Calculations on holes in B2 silver monofluoride with HSE06 with spin–orbit coupling yield a (S²σ/τ)_max at room temperature of 26 ×10¹⁰ W/(m K² s), a (S²σ/τ)_max at T = 600 K of 60 ×10¹⁰ W/(m K² s) and a (S²σ/τ)_max at T = 900 K of 84 ×10¹⁰ W/(m K² s). Calculations on holes in Al2GeTe4 (No. 82) with r2SCAN with spin–orbit coupling (remark: The undoped crystal's own electrons and holes change the coefficient by 10 μV/K or more up to 10¹⁸ per cm³ at 600 K and up to 10¹⁹ at 900 K, and the second set's often at heavier doping and lower temperature too. Those values hang on the gap, and on giving electrons and holes the same relaxation time. r2SCAN usually makes a gap too narrow. HSE06 gives these bands a gap of 0.88 eV) yield a S at carrier concentration 1e+18 cm⁻³ and T = 300 K of 582 μV K⁻¹, a S at carrier concentration 1e+19 cm⁻³ and T = 300 K of 384 μV K⁻¹, a S at carrier concentration 1e+20 cm⁻³ and T = 300 K of 192 μV K⁻¹ and a S at carrier concentration 1e+21 cm⁻³ and T = 300 K of 41 μV K⁻¹. With DFT (r2SCAN), we obtain for B-vanadia (No. 15) a coefficient of thermal expansion (CTE) in the a direction at room temperature of 2.3 ppm/K, a thermal expansion coefficient along the b axis at room temperature of 5.7 ppm/K and a linear thermal expansion coefficient along the c axis at room temperature of 15.0 ppm/K. In experiments on V2O5 (Pmmn), the linear thermal expansion coefficient is 17.2 10⁻⁶/K (303 to 902 K, X-ray powder diffraction) and the linear thermal expansion coefficient is 35.2 10⁻⁶/K (along c, 303 to 902 K, X-ray powder diffraction). With DFT (PBEsol), we obtain for Mn2CoSn3 (No. 65) a current-weighted carrier mean free path ℓ (300 K) of 14 nm and a spin polarisation of the current towards the majority spin of 77 %. Calculations on MoN2F4 (No. 2) with r2SCAN+U+rVV10 yield a volume of 15.7 Å3/atom. Calculations on holes in strontium metasilicate (No. 2) with r2SCAN with spin–orbit coupling yield a S at carrier concentration 1e+18 cm⁻³ and T = 600 K of 725 μV K⁻¹, a S at carrier concentration 1e+19 cm⁻³ and T = 600 K of 527 μV K⁻¹, a S at carrier concentration 1e+20 cm⁻³ and T = 600 K of 327 μV K⁻¹ and a S at carrier concentration 1e+21 cm⁻³ and T = 600 K of 119 μV K⁻¹. With r2SCAN+U, we obtain for NiAu2F8 (No. 14) (remark: without LO-TO splitting) a highest-frequency Γ mode without LO–TO splitting of 647 cm⁻¹. With r2SCAN with spin–orbit coupling, we obtain for InS (Pnnm) an intrinsic carrier density at 900 K of 1.2e+15 cm^-3. Calculations on NaNbSe2 (P63/mmc) with DFT (r2SCAN) yield a high-frequency dielectric constant ε∞ of 11.7, an ionic permittivity of 1.61, a n of 3.42, a linear birefringence of 1.360, a below-gap reflectance of 0.300 and a high-frequency polarizability α∞ of 15.2 Å³ per formula unit. Calculations on Sr3Ag2In4 (No. 12) with DFT (r2SCAN) yield a plasma frequency ωp of 3.3 eV, an rms electron speed at EF of 0.52 ×10⁶ m/s, a DOS at EF summed over both spin channels of 0.44 per eV per atom, an electron–phonon mass-enhancement parameter λ of 0.34, an electron–phonon transport coupling constant λtr of 0.35 and a phonon energy at which the cumulative transport electron-phonon coupling reaches half its total of 9.4 meV. With r2SCAN+rVV10, we obtain for Pt2SnSe6 (No. 12) (at 300 kelvin) a κ-weighted median phonon group velocity for transport along the least conductive direction of 0.98 km s⁻¹ and a κ-weighted median phonon lifetime for transport along the least conductive direction of 89 ps. Calculations on Mg2MoO4(SeO3) (No. 4) (at 600 kelvin) with DFT (r2SCAN) yield a κL ∥ a (within one 100 nm grain) of 1.3 W m-1 K-1, an intragranular κ_lat along the b axis (grain size 100 nm) of 1.1 W m-1 K-1 and a phonon thermal conductivity in the c direction inside one 100 nm grain of 1.2 W m-1 K-1.